B3 ZnO, shear strain of +1.8% between the [001] and [110] directions
functional: DFT (r2SCAN)
hole effective mass (harmonic mean over directions): 0.501 m_0
strain energy: 0.854 meV per atom
shear stress τ: 1.243 GPa
experimental value: unstrained ZnO (wurtzite, P63mc): hole mass = 0.59 m_e

monoclinic Al3 Ga1 In2 P6 in Cm
functional: DFT (PBE)
formation energy from the elements: -0.45 eV per atom

trigonal ordered In0.75Ga0.25Se in P3m1
functional: PET-OMat-S+D3(BJ) (machine-learned potential)
G_Hill: 13.84 GPa
Young's modulus (Voigt–Reuss–Hill average): 35.63 GPa
elastic constant C11: 66.15 GPa
elastic constant C12: 23.09 GPa
elastic constant C13: 12.08 GPa
elastic constant C33: 37.64 GPa

CdZnSSe in P3m1
functional: PET-OMat-S (machine-learned potential)
B_0: 52 GPa

monoclinic Pd1 Re1 S4 in P2/m, at the lattice parameters of PtReS4
functional: rev-vdW-DF2
mean nearest-neighbour distance: 2.390 Å
⟨d_NN⟩ (Pd site, 6-fold coordination): 2.435 Å

monoclinic Co2 Ge4 Pd1 Pt1 in Pm
functional: DFT (r2SCAN)
volume: 14.6 Å³ per atom

orthorhombic Ca1 Fe1 O1 S1 in Cmc21, ε_biax = -1% in the (001) plane
functional: vdW-DF-cx
largest on-site spin moment: 2.951 Bohr magnetons

SnP2 in P21/m
functional: MACE-MPA-0 (machine-learned potential)
remark: doubtful: it includes the strain energy of another functional's geometry
formation energy from the elements: 0.14 eV per atom

cubic Nb1 Ru2 Ti1 in Fm-3m
functional: DFT (r2SCAN)
⟨v_F⟩: 3.524 10⁵ m/s
G_Hill: 79.05 GPa
Young's modulus (Voigt–Reuss–Hill average): 213.8 GPa
elastic constant C11: 334.5 GPa
elastic constant C12: 195.0 GPa
elastic constant C44: 85.93 GPa

MgPb2O3, sheet, on the lattice of MgSn2O3
functional: PBE+D3(BJ)
calculated lowest direct bandgap: 2.759 eV

AgSe3 in Im-3m
functional: PET-OMat-S (machine-learned potential)
formation energy from the elements: 0.05 eV per atom

TaNb2N3 in R32
functional: PET-MAD-S 1.6 (machine-learned potential)
volume: 10.9 Å³ per atom

orthorhombic ordered Mg0.5Cd0.5F2 in Cmmm, (010) in-plane biaxial strain of +3%, no out-of-plane cell relaxation
functional: PET-OMAD-S (machine-learned potential)
remark: without LO-TO splitting
top zone-centre optical mode: 446 cm⁻¹

trigonal Hg1 Te1 in P3221
functional: DFT (PBE)
remark: without LO-TO splitting
top zone-centre optical mode: 167 cm⁻¹
experimental value: Hg1 Te1 (zinc blende, F-43m): highest zone-centre phonon = 116 cm⁻¹ (film, 1.5 K, resonant Raman scattering)

Zn10SSe8Te in Cm, -1% biaxial strain in the (001) plane
functional: PET-MAD-S 1.6 (machine-learned potential)
volume: 22.6 Å³ per atom

rhombohedral Ge1 S1 in R3m, ε_biax = +1.5% in the (0001) plane
functional: DFT (r2SCAN)
remark: doubtful: it relaxed to a cell whose proportions differ from the given one's by over 8%
volume: 21.1 Å³ per atom
experimental value: unstrained Ge1 S1 (Pnma): volume = 20.54 Å³/atom (diffraction)

monoclinic Hf1 Ni1 Si4 in P2/c
functional: MACE-MPA-0 (machine-learned potential)
softest optical mode frequency at q = 0 (negative if unstable): -91.44 cm⁻¹

monoclinic Nb1 V1 W2 in P2/m, +2.4% uniaxial deformation along [010], cell otherwise fixed
functional: SCAN
near-Fermi-level density of states (DOS, window half-width ≈ 0.2 eV): 0.815 states/eV per atom
⟨v_F⟩: 4.705 10⁵ m/s

rhombohedral ordered Zr0.5Ti0.5Ge in R-3m, ε_[0001] = +0.8%, uniaxial
functional: PET-MAD-S 1.6 (machine-learned potential)
volume: 18.8 Å³ per atom

hexagonal ordered Sc0.75Ga0.25N in P-6m2
functional: DFT-LDA
remark: doubtful: it includes the strain energy of another functional's geometry
formation energy from the elements: -1.96 eV per atom

RuCo2Si6 in P-3m1, at 20 GPa
functional: DFT (PBE)
volume: 12.4 Å³ per atom

tetragonal In1 Lu3 N4 in I4/mmm
functional: PET-OMAD-S (machine-learned potential)
formation energy from the elements: -1.17 eV per atom

rhombohedral B1 Br3 Ca3 N2 in R32
functional: DFT (r2SCAN)
volume: 24.7 Å³ per atom

CdZn3Se4 in Cm, at 12 GPa
functional: DFT (PBE)
volume: 21.4 Å³ per atom

orthorhombic ordered LuIn1.5Al1.5 in Pmm2
functional: DFT (PBE)
remark: doubtful
near-Fermi-level density of states (DOS, window half-width ≈ 0.2 eV): 0.373 states/eV per atom

CdZnSn2O6 in R3, -2.25% biaxial strain in the (10-10) plane, other dimensions held
functional: DFT (PBEsol)
mean in-plane stress σ_∥ (positive = tensile): -8.104 GPa

orthorhombic Cr1 Mg2 Mo1 O8 in Amm2
functional: DFT (PBEsol)
formation energy from the elements: -2.29 eV per atom

monoclinic ordered ZnS0.5Se0.5 in Cm
functional: Stillinger-Weber (force field)
B_0: 81 GPa

orthorhombic Hf3 O8 Sn1 in C222, at the lattice parameters of Hf3TiO8
functional: DFT (PBEsol)
remark: doubtful
hole effective mass (harmonic mean over directions): 2.315 m_0

NaLiCu2O4 in P-1
functional: PBE+D3(BJ)
electron effective mass m*: 0.83 m_0

monoclinic Al2 In1 O6 Sc1 in P21/c, ε_biax = +0.5% in the (001) plane
functional: DFT (PBE)
strain energy: 0.421 meV per atom
mean in-plane stress σ_∥ (positive = tensile): 1.198 GPa

wurtzite SnC in P63mc, (0001) in-plane biaxial strain of +1.5%, no out-of-plane cell relaxation
functional: GW (G₀W₀@PBE)
calculated lowest direct bandgap: 1.053 eV